Simulation summary

Q: What does PBE+D3 give for AsBiLu₂ [R-3m]?
A: The lowest zone-center optical phonon frequency (negative if imaginary) is 78.40 cm⁻¹.

Task: estimate the revPBE result for AlCoFe₂ [P4/mmm].
Answer: density of states N(E) averaged over approximately EF ± 0.2 eV 0.810 states/eV per atom, average Fermi velocity 2.382 10⁵ m/s, spin polarisation of the electronic states near the Fermi level -69.04 % and maximum spin magnetic moment on a single atom 2.421 μB

Task: estimate the PBE+U result for Cs4PbNi3F12 [R-3m].
Answer: maximum spin magnetic moment on a single atom 1.830 μB

Q: What does GGA-PBEsol give for orthorhombic magnesium germanium nitride [Pna2₁] (+0.75% uniaxial strain along [001])?
A: The unit-cell edge length a is 5.493 angstrom, the unit-cell edge length b is 6.605 angstrom, the unit-cell parameter c is 5.213 angstrom, the mass density is 4.388 g/cm^3, the average distance from each atom to its closest neighbor is 1.915 angstrom and the shortest center-to-vertex distance in the Ge coordination polyhedron is 1.855 angstrom.
As measured, MgGeN2 (Pna21) has a = 5.502, b = 6.625, c = 5.184 Å (293 K, powder XRD, on the paper's own axes). As measured, unstrained MgGeN2 (Pna21) has a density of 4.41 g/cm³ (X-ray density, X-ray powder diffraction).

Q: What does GGA-PBE give for 6H-silicon carbide [P6₃mc] (+1% biaxial strain in the (10-10) plane)?
A: The direction-averaged hole mass mh (harmonic mean) is 0.652 m_0, the E_strained − E_unstrained is 3.283 meV/atom and the ⟨σ∥⟩ (tension positive) is 5.168 GPa.
In the lab, SiC (6H, P63mc) shows a hole mass of 1 m_e (p-type, Hall measurements).

Q: What does GGA-PBEsol give for MgO₂Zn [P3m1] (+2% uniaxial strain along [0001])?
A: The calculated bandgap energy is 1.5 eV.
In the lab, Mg0.5Zn0.5O (alloy) shows a band gap of 4.5 eV (film).

Q: What does DFT-LDA give for Hg2STe [R3m] (+1.5% uniaxial strain along [11-20])?
A: The average Poisson strain is -0.563 %.

Task: estimate the PBE+D3 result for stishovite (SiO2) [P42/mnm] (at 6 GPa).
Answer: enthalpy with the I4/mmm phase taken as zero -259.8 meV/atom

Task: estimate the PET-OMat-S (machine-learned potential) result for WFeB8 [C2/m].
Answer: B0 264 GPa

Q: What does r2SCAN meta-GGA give for WTiO4 [Cmmm] (remark: doubtful: it includes the strain energy of another functional's geometry)?
A: The enthalpy of formation is -2.6 eV atom⁻¹.

Q: What does GGA-PBEsol give for hcp aluminum (+0.5% biaxial strain in the (0001) plane)?
A: The density of states N(E) averaged over approximately EF ± 0.2 eV is 0.422 states/eV per atom and the average Fermi velocity is 14.67 10⁵ m/s.

Q: What does PET-OMat-S (machine-learned potential) give for Ga2AsBi [P-4m2] (on the lattice of Ga2AsSb)?
A: The elastic modulus C44 is 36.34 GPa, the Poisson's ratio (Hill) is 0.292, the longitudinal wave velocity of the polycrystalline aggregate is 3.845 km/s, the transverse wave speed cT in a polycrystalline solid is 2.085 km/s and the Debye temperature (elastic) is 231.2 K.

Q: What does r2SCAN meta-GGA give for HfLaNO₂ [Pmma] (at 12 GPa)?
A: The me* is 0.52 m_0.

Task: estimate the r2SCAN meta-GGA result for MgMnN₃Zn [Cc] (spins ferromagnetic).
Answer: calculated bandgap energy 0.2 eV

Q: What does rev-vdW-DF2 give for CPbSiSn [P3m1] (at 1 GPa) (remark: doubtful)?
A: The density of states N(E) averaged over approximately EF ± 0.2 eV is 0.312 states/eV per atom.

Task: estimate the DFT-LDA result for ClHOTi [Pmm2] (+1.6% biaxial strain in the (001) plane).
Answer: magnetization M 0.0 μ_B/atom

Task: estimate the PET-OMat-S (machine-learned potential) result for AgW [Pm-3m].
Answer: energy per atom referenced to the Cmmm structure 526.3 meV/atom

Task: estimate the PBE0@PBE result for Ga4AlAs5 [Cm] (-2% uniaxial strain along [010]).
Answer: calculated bandgap energy 1.8 eV
In experiments on Al0.2Ga0.8As (alloy, F-43m), the band gap is 1.7 eV (film, host layers of quantum well solar cell).

Q: What does GGA-PBE give for AlTl₃ [P4/mmm]?
A: The density of states N(E) averaged over approximately EF ± 0.2 eV is 0.447 states/eV per atom.

Task: estimate the MACE-MPA-0 (machine-learned potential) result for Li₂PbSn [P4/mmm] (-1.5% uniaxial strain along [110]).
Answer: cell volume per atom 22 Å^3/atom

Q: What does PBE+U give for Ca₂CoO₆Ta [P2₁/m]?
A: The enthalpy of formation is -2.9 eV atom⁻¹.

Q: What does GGA-PBEsol give for Al₃InO₆ [R3] (-1.2% biaxial strain in the (0001) plane)?
A: The unit-cell edge length a is 4.905 angstrom, the unit-cell parameter c is 13.43 angstrom, the mass density is 5.197 g/cm^3, the average distance from each atom to its closest neighbor is 1.886 angstrom, the shortest center-to-vertex distance in the In coordination polyhedron is 2.054 angstrom and the first-shell In bond distance (max.) is 2.271 angstrom.

Q: What does r2SCAN meta-GGA give for RbKCl2 [P4/mmm] (-2.4% uniaxial strain along [001], other dimensions held)?
A: The calculated bandgap energy is 5.4 eV.

Task: estimate the MACE-MPA-0 (machine-learned potential) result for BaTi2SnO6 [Fm-3m].
Answer: cell volume per atom 13 Å^3/atom

Task: estimate the RPBE result for InAl2GaPAs3 [Pm] (+1.5% biaxial strain in the (001) plane, other dimensions held).
Answer: me* 0.09 m_0

Q: What does AM05 give for Ni₂TiZr [Pm] (remark: doubtful: it includes the strain energy of another functional's geometry)?
A: The enthalpy of formation is -0.4 eV atom⁻¹.

Task: estimate the PW91 result for Cr₂MoO₉ [Cmmm].
Answer: density of states N(E) averaged over approximately EF ± 0.4 eV 0.331 states/eV per atom

Task: estimate the r2SCAN meta-GGA result for a sheet of CoCl2 (-0.75% uniaxial strain along a shortest lattice vector).
Answer: maximum spin magnetic moment on a single atom 2.628 μB, E_strained − E_unstrained 0.343 meV/atom and σ2D (uniaxial, tensile positive) -0.307 N/m

Task: estimate the GGA-PBEsol result for pyrargyrite silver thioantimonite [R3c] (-2.4% biaxial strain in the (0001) plane).
Answer: strain perpendicular to the (0001) plane 4.143 %

Task: estimate the DFT-LDA result for tungsten mononitride [F-43m].
Answer: cell volume per atom 12 Å^3/atom
Experiment gives WN (P-6m2) a volume of 10.23 Å³/atom (diffraction).

Q: What does r2SCAN meta-GGA give for Al₂AsSb [P-4m2] (+1% biaxial strain in the (001) plane)?
A: The cell volume per atom is 26 Å^3/atom.

Q: What does PET-OMat-S (machine-learned potential) give for GePbSn [Imm2]?
A: The isotropic shear modulus μ (Hill approximation) is 18.33 GPa, the E_Hill is 47.03 GPa, the Poisson's ratio (Hill) is 0.283, the longitudinal wave velocity of the polycrystalline aggregate is 3.075 km/s, the transverse wave speed cT in a polycrystalline solid is 1.692 km/s and the Debye temperature (elastic) is 172.6 K.